DFT results

Compound  Symmetry  System  Theory  Bulk modulus [GPa]  measured
MgPbSe2  R-3m  -  DFT (LDA)  63  -
Co  Fm-3m  -  PBE+rVV10L  221  bulk modulus = 187 GPa (fcc)
CdMgSSe  P3m1  -  DFT-PBEsol  55  -
TaSiC2  P3m1  -  PET-MAD-S 1.6 (machine-learned potential)  209  -
CdZnSSe  P3m1  using the HgZnSSe cell parameters  DFT-PBEsol  59  -
Pb2Ga  I4/mmm  -  MACE-MPA-0 (machine-learned potential)  41  -
KTlCl2  P-3m1  -  DFT-PBE  18  -
FeCoPdMn  Pmmm  -  PET-OMat-S (machine-learned potential)  160  -
Ag2ZnSnTe4  Ama2  -  SevenNet-0 (machine-learned potential)  34  -
InP  P63mc  on the lattice of InAs  WC  35  unstrained InP (zincblende, F-43m): bulk modulus = 72.3 GPa
2H-SiC  P63mc  started as wurtzite  DFT-PBE  215  SiC (zinc-blende (B3, 3C), F-43m): bulk modulus = 221 GPa (powder, 300 K, in situ synchrotron XRD)
In2AlAs3  I-4m2  -  PET-OMat-S (machine-learned potential)  54  -
B2 ScCd  Pm-3m  -  DFT-PBE  68  -
Hg6Se5Te  P3m1  using the Cd6Se5Te cell parameters  DFT-PBE  47  -
Hg2MgTe3  P3m1  -  DFT-PBEsol  40  -
In3AlP4  P-4m2  -  DFT-PBEsol  71  -